rev-vdW-DF2 predicts that Ta2HfS2Se4 (P3m1) (+3% biaxial strain in the (0001) plane) has an atomic volume of 23.8 Å^3/atom.
r2SCAN meta-GGA predicts that AlCu5NiRu (Pmm2) has an atomic volume of 11.9 Å^3/atom.
DFT (PBEsol) predicts that W7Co6 (R-3m) (+2.4% biaxial strain in the (10-10) plane) has an atomic volume of 13.2 Å^3/atom.
DFT (PBEsol) gives Al2CoMn (P4/mmm) an atomic volume of 11.8 Å^3/atom.
EAM (force field) gives PtCo3 (P-6m2) an atomic volume of 12.0 Å^3/atom.
r2SCAN meta-GGA gives Au8Pt (I4/mmm) an atomic volume of 17.2 Å^3/atom.
mBEEF gives Lu3Si (Pm-3m) an atomic volume of 22.5 Å^3/atom.
DFT (PBEsol) gives thortveitite (Sc2Si2O7) (C2/m) an atomic volume of 11.5 Å^3/atom. Measurements on it find a volume of 11.47 Å³/atom (diffraction).